Calculated properties

RbCdAs (P4/nmm) by r2SCAN+rVV10 → volume 28.8 Å3/atom
LiNiFeF6 (P42nm) by DFT (r2SCAN) → volume 10.8 Å3/atom
Li2AuBi (F-43m) by r2SCAN+rVV10 → volume 18.9 Å3/atom [expt.: volume 18.38 Å³/atom (diffraction)]
WSeBr (F-43m) by DFT (r2SCAN) → volume 22.4 Å3/atom